| Formula | Space group | System | Functional | Remark | Result | experiment |
|---|---|---|---|---|---|---|
| (1 1 2) Ni1 O6 Ti1 Tl2 surface | P21/c, monoclinic | - | DFT (r2SCAN) | - | surface energy γ 1.05 J/m^2 | - |
| (3 3 1) ordered CaIn0.5Ga0.5 surface | Fm-3m, cubic | - | DFT (PBEsol) | - | surface energy γ 0.82 J/m^2 | - |
| Ag3Cd5Ga9Te20 | R3 | - | r2SCAN+rVV10 | - | volumetric mass density 5.88 g/cc; energy relative to competing phases 55 meV/atom; E_coh 2.88 eV per atom | - |
| LiNbO3-type ZnTiO3 | R3c | - | DFT (r2SCAN) | - | maximum longitudinal piezoelectric stress coefficient 3.12 C m⁻²; piezoelectric charge coefficient d33 along the direction of its maximum 20.0 pC/N; largest g33 over all crystal orientations 53.9 mV m/N; maximum shear piezoelectric coefficient 38.5 pC/N; hydrostatic piezoelectric strain constant 8.8 pC/N; maximum thickness-extensional electromechanical coupling k_t² 11.1 % | - |
| In1 K11 O16 P4 | P1, triclinic | - | r2SCAN+rVV10 | - | volumetric mass density 3.00 g/cc; energy relative to competing phases 29 meV/atom; E_coh 4.63 eV per atom | - |
| iseite (Mn2Mo3O8) | - | - | r2SCANh | - | calculated bandgap energy 2.14 eV | - |
| Pb1 S2 | C2/c, monoclinic | - | HSE06 with spin-orbit coupling | - | calculated bandgap energy 1.41 eV | - |
| Ga2 Mg1 S4 | R-3m, rhombohedral | - | HSE06+D3 | - | mean atomic volume 20.0 Å^3/atom | Ga2 Mg1 S4 (C2/c): volume = 20.81 Å³/atom (diffraction) |
| Dy2 Ge6 O2 Se7 | P-3m1, trigonal | - | r2SCAN+rVV10 | - | mean atomic volume 20.5 Å^3/atom | - |
| Ge3 Mg2 Sr2 | Cmcm, orthorhombic | - | DFT (r2SCAN) | - | mean atomic volume 24.3 Å^3/atom | - |
| CsPrS2 | R-3m | - | r2SCAN+rVV10 | - | volumetric mass density 4.46 g/cc; energy relative to competing phases -137 meV/atom | - |
| Ag2CuAsSe4 | I-4 | (213) surface | r2SCAN+rVV10 | - | surface energy γ 0.45 J/m^2 | - |
| Al2 O6 Te1 | P-31m, trigonal | - | hybrid DFT (HSE06) | - | calculated bandgap energy 3.60 eV | - |
| B6 Hf2 W1 | R-3m, rhombohedral | - | DFT (r2SCAN) | - | mean atomic volume 9.4 Å^3/atom | - |
| ordered spinel Li2NiGe3O8 | - | - | r2SCAN+U | - | volumetric mass density 5.06 g/cc; energy relative to competing phases -26 meV/atom | - |
| MgF2 | Pa-3 | - | DFT (r2SCAN) | - | formation energy from the elements -3.78 eV per atom | MgF2 (P42/mnm): formation enthalpy = -263.5 kcal/mol (single crystal, 298 K) |
| SrNi9 | P-1 | - | DFT (r2SCAN) | the magnetic order is undecided | net magnetization 0.61 μB/atom | - |
| Mo2 O7 Sr1 | C2/c, monoclinic | - | DFT (r2SCAN) | - | optical dielectric constant calculated with r2SCAN 2.11 | - |
| Co2 In1 P1 | Pmmn, orthorhombic | - | DFT (r2SCAN) | - | shear elastic modulus 79 GPa; Young's modulus 202 GPa | - |
| ordered Hf0.5Zr0.5N | P63/mmc, hexagonal | spin-orbit: if heavy | the Boltzmann equation for a metal (r2SCAN, scaled by Ziman's formula, with PBEsol's spin-orbit correction) | - | electrical resistivity due to phonon scattering at 77 K in the Ziman approximation, using r2SCAN with any correction for spin-orbit interaction 3.23 μΩ·cm | - |
| B6 Ir1 Re2 | Cmcm, orthorhombic | - | DFT (r2SCAN) | - | K0 340 GPa | - |
| B4 Th1 | P4/mbm, tetragonal | element: Th | r2SCAN, harmonic | - | single-axis r.m.s. atomic displacement √⟨u²⟩ of Th at T = 298 K (r2SCAN meta-GGA) 0.052 Å | - |
| As2 Se3 | C2/m, monoclinic | - | hybrid DFT (HSE06) | - | calculated bandgap energy 1.06 eV | As2 Se3 (amorphous): optical gap = 1.8 eV (approximate) |
| BiTe4I | P3m1 | temperature: 600, bands: hse06, carriers: holes, doping: 19 | AMSET without the carriers' screening of phonons (r2SCAN's bands fitted to HSE06's, with spin-orbit coupling) | - | AMSET-calculated hole mobility μh at 600 K 5 cm² V⁻¹ s⁻¹; AMSET hole mobility along the second-best axis at 600 K 6 cm² V⁻¹ s⁻¹; relative contribution of polar optical phonons to hole scattering in the pure crystal at 600 K 87 %; intrinsic hole–polar-phonon scattering rate at 600 K 291.9 per ps; AMSET carrier mobility at a p-type doping level of 10¹⁹ cm⁻³ and T = 600 K 4 cm² V⁻¹ s⁻¹; electrical conductivity σ computed with AMSET for 10¹⁹ cm⁻³ hole doping at 600 K 9 S/cm | - |